First-principles data

compound & symmetry & system & theory & remark & formation energy [eV/atom] & measured \\
\hline
ZrTa2Si6 & C222 & - & LDA+SOC & doubtful: it includes the strain energy of another functional's geometry & -0.6 & - \\
gamma-silicon nitride & - & - & MACE-MPA-0 (machine-learned potential) & - & -1.0 & formation enthalpy -776 kJ/mol (powder, oxide melt drop solution calorimetry) \\
ordered In0.75Ga0.25Se0.75S0.25 & Cm & ultrathin sheet, 1-layer & r2SCAN+D4 & doubtful: it includes the strain energy of another functional's geometry & -0.6 & - \\
Tl3AlGa2Se5Te & Cm & - & PBE+D4 & - & -0.4 & - \\